Simulation summary

ZnCd5S5Te in P3m1, substitutional mercury impurity at the cadmium site (HgCd) (site 3 of 5), 1 in 20 by SCAN0 → computed widest gap near the Fermi level 1.379 eV, computed gap between filled and empty levels 1.379 eV
ordered Cd0.5Hg0.5Te in Pm by HSE06 hybrid DFT → computed widest gap near the Fermi level 0.587 eV, computed gap between filled and empty levels 0.587 eV
Zr3GeO8 in Fmm2 by HSE06 hybrid DFT → computed widest gap near the Fermi level 5.767 eV, computed gap between filled and empty levels 5.767 eV
AlGa2Sb3 in P31m by PBEsol0 → computed widest gap near the Fermi level 1.504 eV, computed gap between filled and empty levels 1.504 eV
AuKBr6 in P-1 by GW (G0W0 from PBE) → computed widest gap near the Fermi level 2.871 eV, computed gap between filled and empty levels 2.871 eV
Zn2BiSbO6 in R-3, Se substituting for O, 1 in 18 by r2SCAN meta-GGA → computed widest gap near the Fermi level 2.765 eV, computed gap between filled and empty levels 2.765 eV
ordered CdSe0.6Te0.4 in I-4m2, neutral cadmium monovacancy (VCd) (site 2 of 3), 30-atom cell by BEEF-vdW → computed widest gap near the Fermi level 0.775 eV, computed gap between filled and empty levels 0.000 eV [measured: CdSe0.6Te0.4 (hexagonal, P63mc): band gap 1.55 eV (film, optical absorption)]
ordered Rb0.8K0.2H in R-3m, substitutional barium impurity at the rubidium site (BaRb) (site 2 of 2), 1 in 12 by r2SCAN50 → computed widest gap near the Fermi level 4.587 eV, computed gap between filled and empty levels 0.000 eV